TiTa6W (space group R-3m, no. 166) by r²SCAN+rVV10 => volume 17.4 Å³/atom
Pd5Cd4Si (space group P4/mmm, no. 123) by GGA-PBEsol => volume 15.9 Å³/atom
PbBi2S4 (space group Imma) by r²SCAN+rVV10 => volume 27.3 Å³/atom; vs measured: PbBi2S4 (Pnma): volume 25.03 Å³/atom (diffraction)
TlI3 (space group C2/m, no. 12) by r²SCAN+rVV10 => volume 41.9 Å³/atom
In4Se5 (space group Pm, no. 6) by r²SCAN => volume 31.8 Å³/atom
Cs2SrCl4 (space group I-42d, no. 122) by r²SCAN+rVV10 => volume 32.4 Å³/atom
BAsO4 (space group P2/c, no. 13) by r²SCAN => volume 10.5 Å³/atom; vs measured: BAsO4 (P3121): volume 10.25 Å³/atom (diffraction)
BaZrTeS2 (space group P4/nmm) by r²SCAN+rVV10 => volume 29.4 Å³/atom